Computed values

ordered In$_{0.5}$Ga$_{0.5}$AlO$_{3}$ in #146, +1.5% strain applied along the [1-100] axis; DFT (PBE); calculated band gap: 2.92 eV
ordered MoS$_{0.5}$Se$_{1.5}$, two-dimensional structure; r2SCAN+rVV10; calculated band gap: 1.61 eV
Mg$_{4}$TeO$_{7}$ in #216, -1.2% (001) biaxial strain; HSE06@PBE; calculated band gap: 2.45 eV
2H-SnS2 in P-3m1, +1.6% biaxial strain in the (0001) plane, other dimensions held; PBE0; calculated band gap: 2.58 eV; vs experimental value: unstrained SnS2 (P-3m1): band gap = 2.2 eV (298 K, direct)
ordered GeSe$_{0.5}$Te$_{0.5}$ in #11; HSE06@PBE; calculated band gap: 0.51 eV
ZrSn$_{2}$GeSi$_{2}$N$_{8}$ in #6, -4.5% strain applied along the [001] axis; DFT (PBEsol); calculated band gap: 1.34 eV
Sc$_{2}$ZrHfO$_{7}$ in #36; DFT (PBE); calculated band gap: 3.00 eV
ordered CuIn$_{0.5}$Al$_{0.5}$O$_{2}$ in #164, +2% (10-10) biaxial strain; GW (G₀W₀@PBE); calculated band gap: 1.57 eV
ordered WS$_{0.75}$Se$_{1.25}$ in #156, +2.25% strain along the [0001] axis, no transverse cell relaxation; rev-vdW-DF2; calculated band gap: 0.88 eV
GaAl$_{2}$N$_{3}$ in #164; HSEsol; calculated band gap: 3.37 eV; vs experimental value: GaAl2N3 (alloy, P63mc): band gap = 4.87 eV (film, optical transmittance and reflectance)
ordered In$_{0.8}$Ga$_{0.2}$As$_{0.2}$Sb$_{0.8}$ in #166, under an applied pressure of 2 GPa; DFT (r2SCAN); calculated band gap: 0.00 eV
LiNbO$_{3}$ in #38; GW (G₀W₀@PBE); calculated band gap: 4.04 eV; vs experimental value: LiNbO3 (phase not stated): band gap = 4.19 eV (6 K, indirect, optical absorption)
In$_{5}$AlP$_{2}$As$_{4}$ in #6, -2.4% (001) biaxial strain; vdW-DF2; calculated band gap: 0.00 eV
Cs$_{2}$Cu$_{2}$TiSe$_{4}$ in #132, under an applied pressure of 1.5 GPa; r2SCANh; calculated band gap: 2.15 eV
h-BN in P63/mmc, +2.4% biaxial strain in the (0001) plane, other dimensions held; DFT (PBE); calculated band gap: 3.35 eV; vs experimental value: unstrained BN (hexagonal, P63/mmc): band gap = 5.97 eV (bulk)
Sr$_{2}$HfSnO$_{6}$ in #127; DFT (PBEsol); calculated band gap: 3.03 eV
ordered W$_{0.5}$Mo$_{0.5}$N in #25, under +4.5% shear between [010] and [100]; LAK; calculated band gap: 0.00 eV
BiSbSe3 in Cm; PBEsol+D3(BJ); calculated band gap: 0.15 eV
ordered Sc$_{0.5}$In$_{0.5}$N in #166, under an applied pressure of 4 GPa; hybrid DFT (HSE06); calculated band gap: 3.13 eV
Fe$_{7}$Pt in #65; DFT (PBE); calculated band gap: 0.00 eV
ordered MgS$_{0.5}$Se$_{0.5}$ in #123, +1.5% strain applied along the [110] axis; HSE06@PBE; calculated band gap: 3.07 eV
ordered In$_{0.5}$Ga$_{0.5}$S$_{0.125}$Se$_{0.875}$ in #156; HSE06@PBE; calculated band gap: 1.14 eV
HfSSe in #10, ε$_{biax}$ = +2.25% in the (100) plane, all other strains zero; GW (G₀W₀@LDA); calculated band gap: 1.21 eV
WNbAlN3 in P-62c; DFT (PBE); calculated band gap: 0.00 eV